Simulation summary

Ga3As2Sb (P3m1), (11-20) slab, slab thickness = 4.1 Å | PBEsol | VBM depth below vacuum: 5.09 eV
zinc-blende ScN (F-43m), (110) slab, slab thickness = 8.6 Å | HSE06 | VBM depth below vacuum: 4.13 eV
Cd3SeTe2 (P3m1), (11-20) slab, slab thickness = 6.9 Å | PBE | VBM depth below vacuum: 5.40 eV
MgZn2S2Se (I-4m2), (100) surface, 4.0 Å film | PBE+D3(BJ) | VBM depth below vacuum: 5.95 eV
tetragonal double perovskite GaSr2SbO6, (100) slab, slab thickness = 8.3 Å | r2SCAN+D3(BJ) | VBM depth below vacuum: 6.21 eV
ordered In0.5Al0.5Sb (I-42d), (110) slab, slab thickness = 4.5 Å | revPBE+D3(BJ) | VBM depth below vacuum: 4.71 eV
SnZrS4 (C2/m), 2D sheet, 1 monolayer | rev-vdW-DF2 | VBM depth below vacuum: 6.71 eV
ordered Zr0.5Ti0.5O2 (P2_1), (001) slab, slab thickness = 10.3 Å | PBE | VBM depth below vacuum: 4.29 eV
SnO2 (P3_221), (0001) slab, slab thickness = 10.4 Å | HSEsol | VBM depth below vacuum: 8.63 eV [observed: SnO2 (rutile, P42/mnm): ionisation energy 8.5 eV]
ordered GaTe0.5Se0.5, 2D sheet | PBEsol (remark: doubtful) | VBM depth below vacuum: 5.44 eV
Zn2AsBr (R3m), (11-20) slab, slab thickness = 4.0 Å | r2SCAN+rVV10 | VBM depth below vacuum: 5.97 eV
Al3AsSb2 (P3m1), (11-20) slab, slab thickness = 4.2 Å | PBEsol | VBM depth below vacuum: 5.32 eV
tungstenite (WS2) (P6_3/mmc), 2D sheet, 1 monolayer | rev-vdW-DF2 | VBM depth below vacuum: 5.91 eV [observed: WS2 (R3m): ionisation energy 5.74 eV (film, 1 layer)]
NbCrO4 (I-4m2), (100) slab, slab thickness = 7.7 Å | r²SCAN | VBM depth below vacuum: 5.46 eV
Ga2InP3 (Imm2), (100) slab, slab thickness = 7.9 Å | PBE | VBM depth below vacuum: 5.32 eV
As2S3, sheet | PBEsol | VBM depth below vacuum: 6.02 eV
Sb2Te3 (R-3m), 2D sheet, 1 monolayer | HSE06 | VBM depth below vacuum: 5.09 eV
La2BaCl8 (C2/m), (100) slab, slab thickness = 12.6 Å | PBEsol | VBM depth below vacuum: 7.49 eV
B2 KCl, (110) slab, slab thickness = 16.3 Å | r²SCAN | VBM depth below vacuum: 5.85 eV [observed: KCl (phase not stated): ionisation energy 8.6 eV (valence band below vacuum level, electron absorption)]
GeSb2STe3 (R3m), sheet, 1 layer | rev-vdW-DF2 (remark: doubtful) | VBM depth below vacuum: 4.56 eV
phenacite-type Ge3N4, (0001) slab, slab thickness = 6.2 Å | PBEsol | VBM depth below vacuum: 6.26 eV
ordered CdS0.5Se0.5 (R-3m), (11-20) slab, slab thickness = 7.8 Å | PBEsol | VBM depth below vacuum: 5.11 eV
GaIn2As3 (P3m1), (11-20) slab, slab thickness = 4.3 Å | r2SCAN+D3(BJ) | VBM depth below vacuum: 5.43 eV
rock-salt SrTe (Fm-3m), (110) slab, slab thickness = 7.1 Å | HSE06+D3(BJ) | VBM depth below vacuum: 4.25 eV
trirutile TiLi2F6, (001) slab, slab thickness = 18.1 Å | PBEsol | VBM depth below vacuum: 8.30 eV
3R-MoTe2, 2D sheet, 2 monolayers | rVV10 (remark: doubtful) | VBM depth below vacuum: 4.97 eV [observed: MoTe2 (P63/mmc): ionisation energy 4.9 eV ((0001) face, photoemission)]
ordered Sn0.5Ge0.25Si0.25 (P3m1), (11-20) slab, 4.2 Å thick hydrogen-passivated film | PBEsol | VBM depth below vacuum: 5.33 eV
Pb3STe2 (P-3m1), (10-10) surface, 15.6 Å film | PBE | VBM depth below vacuum: 4.55 eV
beta-CuCl, (11-20) slab, slab thickness = 3.8 Å | PBE | VBM depth below vacuum: 4.83 eV
BiSbTe3 (C2/m), sheet, 2 layers | PBE+D3 | VBM depth below vacuum: 4.97 eV
hexagonal diamond Sn (P63/mmc), (0001) surface, 11.4 Å film, hydrogen-capped | r²SCAN | VBM depth below vacuum: 4.58 eV
WMoTe4 (Pmma), sheet, 1 layer | rev-vdW-DF2 | VBM depth below vacuum: 5.00 eV